EuMg2Sb2 (P-3m1): theory against experiment

### Lattice thermal conductivity at 300 K
| source | value | notes |
|---|---|---|
| experiment | 3.7 W/(m K) | thermal conductivity, polycrystal, 304 K, less the electrons' part |
| r²SCAN+rVV10 | 6.3 W/(m K) | calculated |

### Volume
| source | value | notes |
|---|---|---|
| experiment | 29.49 Å³/atom | diffraction |
| revPBE+D3 | 27.71 Å³/atom | calculated |
| HSE06 | 29.89 Å³/atom | calculated |
| r²SCAN+rVV10 | 29.08 Å³/atom | calculated |
| revPBE | 30.55 Å³/atom | calculated |
| LDA | 27.29 Å³/atom | calculated |
| B3LYP | 30.88 Å³/atom | calculated |
| r²SCAN | 29.51 Å³/atom | calculated |
| HSE06+D3 | 27.98 Å³/atom | calculated |
| r²SCAN+D3 | 28.88 Å³/atom | calculated |
| PBEsol | 28.34 Å³/atom | calculated |
| PBE+D3 | 28.18 Å³/atom | calculated |
| MACE-MPA-0 (machine-learned potential) | 29.7 Å³/atom | calculated |
| PBE0 | 29.85 Å³/atom | calculated |
| PBE | 29.66 Å³/atom | calculated |